DFT results

1. SrLaLiSSe2 (Cmcm): r2SCAN volume 26.1 A^3/atom
2. rhombohedral Al2 As4 Ga5 Sb3 (R3m), -1% equibiaxial strain in (10$\bar{1}$0): SevenNet-0 (machine-learned potential) volume 26.0 A^3/atom
3. ScPdAu (I4mm): PET-MAD-S 1.6 (machine-learned potential) volume 17.6 A^3/atom
4. AgAlTe2 (Pmn21), +0.8% biaxial strain in the (100) plane: r2SCAN volume 31.3 A^3/atom [lab value: unstrained AgAlTe2 (I-42d): volume 29.31 Å³/atom (diffraction)]
5. Al5N4P (I-4m2): r²SCAN-L volume 11.9 A^3/atom
6. hexagonal Cu1 P1 Sr1 (P6$_{3}$/mmc): PET-MAD-S 1.6 (machine-learned potential) volume 20.7 A^3/atom
7. α-titanium (P6$_{3}$/mmc): r2SCAN volume 17.3 A^3/atom [lab value: volume 17.66 Å³/atom (diffraction)]
8. cubic Al1 Co3 (Fm$\bar{3}$m): EAM (force field) volume 12.0 A^3/atom
9. tetragonal Nb1 Zr2 (I4/mmm): HSE03+SOC volume 21.3 A^3/atom
10. cubic Bi1 Rh1 Zr1 (F$\bar{4}$3m): optB88-vdW volume 22.3 A^3/atom
11. tetragonal Ga4 Hf1 Sc3 Ta4 (I4mm), under uniaxial strain of -1.5% in the [100] direction: r2SCAN volume 19.0 A^3/atom
12. trigonal Hf1 S1 Se1 (P3m1), -1.5% equibiaxial strain in (0001): r²SCAN+rVV10 volume 23.2 A^3/atom
13. orthorhombic S3 Sb1 Tl1 (Cmc2$_{1}$): optB86b-vdW volume 24.3 A^3/atom
14. monoclinic Ag1 Pd1 Zn3 (C2/c): PBEsol volume 14.4 A^3/atom
15. trigonal C2 N2 Nb3 Zr1 (P3m1): r2SCAN volume 11.6 A^3/atom
16. trigonal Al2 C2 Mo1 Ta3 (P3m1): PET-OMAD-S (machine-learned potential) volume 13.9 A^3/atom
17. Rb2RuO2Cl4 (I4/mmm): r2SCAN volume 25.9 A^3/atom
18. monoclinic As1 Sb1 Sc2 Se6 (Pm): PBEsol volume 25.0 A^3/atom
19. hexagonal Mo1 Ni1 Ru1 (P$\bar{6}$m2): HSE06 volume 13.2 A^3/atom
20. orthorhombic Si7 Sn1 (Pmm2): GFN1-xTB (tight binding) volume 23.0 A^3/atom
21. chalcopyrite copper aluminium disulphide (I$\bar{4}$2d), under uniaxial strain of +3% in the [001] direction: PBEsol volume 18.2 A^3/atom [lab value: unstrained CuAlS2 (I-42d): volume 18.57 Å³/atom (diffraction)]
22. tetragonal C1 Ge2 Si3 (I$\bar{4}$m2), under uniaxial strain of -1.2% in the [110] direction: optPBE-vdW volume 17.6 A^3/atom
23. NaS (Cmce): PET-OMat-S (machine-learned potential) (remark: doubtful: it relaxed to a cell whose proportions differ from the given one's by over 8%) volume 23.8 A^3/atom [lab value: NaS (R-3m): volume 26.23 Å³/atom (diffraction)]
24. rhombohedral Cd1 Te2 Zn1 (R3m): HISS volume 31.6 A^3/atom
25. Fr4BiAsSb4 (Fmm2): PET-MAD-S 1.6 (machine-learned potential) volume 51.8 A^3/atom
26. NbPt2 (Immm), +1% uniaxial strain along [010]: optB86b-vdW volume 16.0 A^3/atom [lab value: unstrained NbPt2 (Immm): volume 15.60 Å³/atom (diffraction)]
27. Y4Ir3Pd (P4/mmm): r²SCAN+SOC volume 20.3 A^3/atom
28. SrAl2Te4 (I422): r2SCAN volume 33.9 A^3/atom
29. tetragonal P1 Pd1 Sr1 (I4$_{1}$md): MS2 volume 21.6 A^3/atom
30. trigonal Cd1 F6 K1 Y1 (P312): r²SCAN+D3(BJ)-ATM+SOC volume 17.9 A^3/atom
31. orthorhombic Ba4 Cd1 Zn1 (Cmmm): HSE12s volume 47.0 A^3/atom
32. monoclinic Cd1 S2 Sn1 (C2/m), +2.4% equibiaxial strain in (001): r2SCAN volume 23.0 A^3/atom